At the r²SCAN level, HfTi2N3 (space group Immm) shows a volume of 10.3 A^3/atom. At the r²SCAN level, Ba2Cs2Nb2O10Ti (space group Cmcm) shows a volume of 15.7 A^3/atom. According to r²SCAN, Ni2AuSn4 intermetallic (space group R-3m) has a volume of 19.7 A^3/atom. At the r2SCAN+rVV10 level, Cs2Ge2O7Si (space group P1) shows a volume of 18.2 A^3/atom. At the r²SCAN level, C14Cs2Te3 (space group P1) shows a volume of 21.9 A^3/atom. At the r2SCAN+rVV10 level, AsCd7GdSe8Te7Zn8 (space group Cm) shows a volume of 28.1 A^3/atom. According to r²SCAN, YBe2 intermetallic (space group Fd-3m) has a volume of 15.2 A^3/atom. According to r²SCAN, TlCeSe2 (space group R-3m) has a volume of 31.7 A^3/atom. At the r²SCAN level, the yttrium indium aluminum oxide YInAl2O6 (space group Pmc2_1) shows a volume of 10.0 A^3/atom. At the r²SCAN level, the scandium indium oxide Sc3InO2 (space group Pmmn) shows a volume of 18.0 A^3/atom. According to r²SCAN, Ho3Pt2 intermetallic (space group R-3) has a volume of 23.6 A^3/atom. At the r²SCAN level, the titanium platinum boride Ti2PtB3 (space group P-3m1) shows a volume of 10.4 A^3/atom. According to r²SCAN, the calcium nickel tin phosphide Ca4NiSn8P8 (space group R-3m) has a volume of 23.6 A^3/atom. At the r²SCAN level, SrGa4 intermetallic (space group I4/mmm) shows a volume of 21.0 A^3/atom. As measured, it has a volume of 21.22 Å³/atom (120 K, diffraction). At the r²SCAN level, the magnesium zirconium oxide Mg2ZrO4 (space group C2/m) shows a volume of 12.9 A^3/atom. At the r²SCAN level, GeSiZr (space group Fdd2) shows a volume of 17.3 A^3/atom. According to r2SCAN+rVV10, AgTa2S4 (space group P63/mmc) has a volume of 19.7 A^3/atom. According to rev-vdW-DF2, As3Cs3GeLi2 (space group C2/m) has a volume of 29.3 A^3/atom. According to r²SCAN, AcH9Ho2O9 (space group P6_3/m) has a volume of 9.4 A^3/atom. According to r²SCAN, celestine (O4SSr) has a volume of 12.8 A^3/atom. Experimentally, O4SSr (Pnma) has a volume of 12.78 Å³/atom (diffraction). At the r2SCAN+rVV10 level, the barium lead sulfide BaPb3S4 (space group Pm-3m) shows a volume of 27.8 A^3/atom. According to r²SCAN, NaSrSnSe (space group F-43m) has a volume of 31.5 A^3/atom. At the r²SCAN level, B-O5Ta2 shows a volume of 12.0 A^3/atom. Experiment gives O5Ta2 (Pmmm) a volume of 12.73 Å³/atom (diffraction). According to revTPSS, the titanium ruthenium silicide TiRu8Si7 (space group Pm-3m) has a volume of 12.5 A^3/atom.